Compound & Symmetry & Case & experiment & Method & Remark & Result \\
\hline
NaCl-type KI & - & - & shear modulus = 5.96 GPa (NaCl structure, polycrystal, 298 K, Voigt-Reuss-Hill average of single-crystal constants, from single-crystal elastic constants), Young's modulus = 14 GPa, C12 = 4.3 GPa (rocksalt), C44 = 3.7 GPa (rocksalt), Poisson's ratio = 0.29 (polycrystal, 298 K) & DFT-PBEsol & - & shear modulus (VRH average) 6.27 GPa; modulus of elasticity (Hill average) 16.15 GPa; elastic stiffness constant C12 3.49 GPa; elastic stiffness constant C44 3.44 GPa; highest Gamma-point phonon wavenumber of the calculated cell 109.9 cm^-1; ν_VRH 0.288 \\
tetragonal Ti2ZrC3 & I4/mmm & using the Ti2VC3 cell parameters & - & DFT-PBEsol & - & mean nearest-neighbour (NN) spacing 2.049 angstrom; mean bond length between the Zr site and its 6 nearest neighbours 2.137 angstrom \\
hexagonal InN & - & biaxially strained by +4.5% in the (0001) plane & - & DFT-PBE & - & strain energy 43.62 meV/atom; mean in-plane stress σ∥ (positive = tensile) 8.892 GPa \\
trigonal HfNbN & P3m1 & - & - & DFT-PBE & - & density of states N(E) averaged over approximately EF ± 0.2 eV 0.234 states/eV per atom; Fermi velocity averaged over the Fermi surface 3.633 10⁵ m/s \\
face-centered cubic Ag & - & biaxially strained by +0.75% in the (001) plane & unstrained Ag (Fm-3m): plasma energy = 8.88 eV (Drude fit to reflectance), plasma energy = 8.9 eV (Drude fit to optical data), plasma energy = 9.01 eV & DFT-PBEsol & - & Fermi velocity averaged over the Fermi surface 14.11 10⁵ m/s; direction-averaged Drude plasma frequency 9.190 eV; intraband plasma energy for polarisation parallel to the basal plane 9.189 eV; ħω_p,c 9.190 eV; directionally averaged resistivity–mean free path product 8.351 10⁻¹⁶ Ω m²; product of resistivity and electron mean free path in the ab plane 8.341 10⁻¹⁶ Ω m² \\
antifluorite Li2S & - & - & volume = 15.62 Å³/atom (diffraction) & DFT (LDA) & - & atomic volume 14.5 Å³ per atom \\
cubic ScAuGe & F-43m & - & - & DFT-PBEsol & - & me* 0.62 m_0 \\
alpha-GaF3 & - & - & - & DFT-PBEsol & - & shear modulus (VRH average) 45.41 GPa; modulus of elasticity (Hill average) 98.78 GPa; elastic stiffness constant C11 85.55 GPa; elastic stiffness constant C12 -17.52 GPa; elastic stiffness constant C13 35.99 GPa \\
half-Heusler TiCoSb & F-43m & - & - & DFT-r2SCAN & - & atomic volume 16.7 Å³ per atom \\
cubic Rb4Br3F & Pm-3m & - & - & DFT-PBEsol & - & theoretical band gap 3.99 eV \\
CaPt5 & P6/mmm & - & - & DFT (LDA) & - & density of states N(E) averaged over approximately EF ± 0.2 eV 0.578 states/eV per atom \\
cubic SrF2 & Fm-3m & biaxially strained by -0.8% in the (001) plane & unstrained SrF2 (fluorite, Fm-3m): highest zone-centre phonon = 383 cm⁻¹ (300 K) & PET-OMat-S (machine-learned potential) & without LO-TO splitting & highest-frequency Γ mode without LO–TO splitting 279 cm^-1 \\